First-principles data

Compound, Space group, Case, Functional, Result, experiment
trigonal CdSn2SeTe2, P3m1, -, GGA-PBE, volume per atom 29.6 Å³ per atom, -
monoclinic Ni2PdPtSi4, Pm, -, vdW-DF2, volume per atom 15.1 Å³ per atom, -
GaSb3Te6, -, 2D form, PET-OMAD-S (machine-learned potential), heat of formation -0.10 eV per atom, -
face-centered cubic potassium, -, -, GGA-PBE, volume per atom 63.2 Å³ per atom, "K (Im-3m): volume 71.77 Å³/atom (66 K, diffraction)"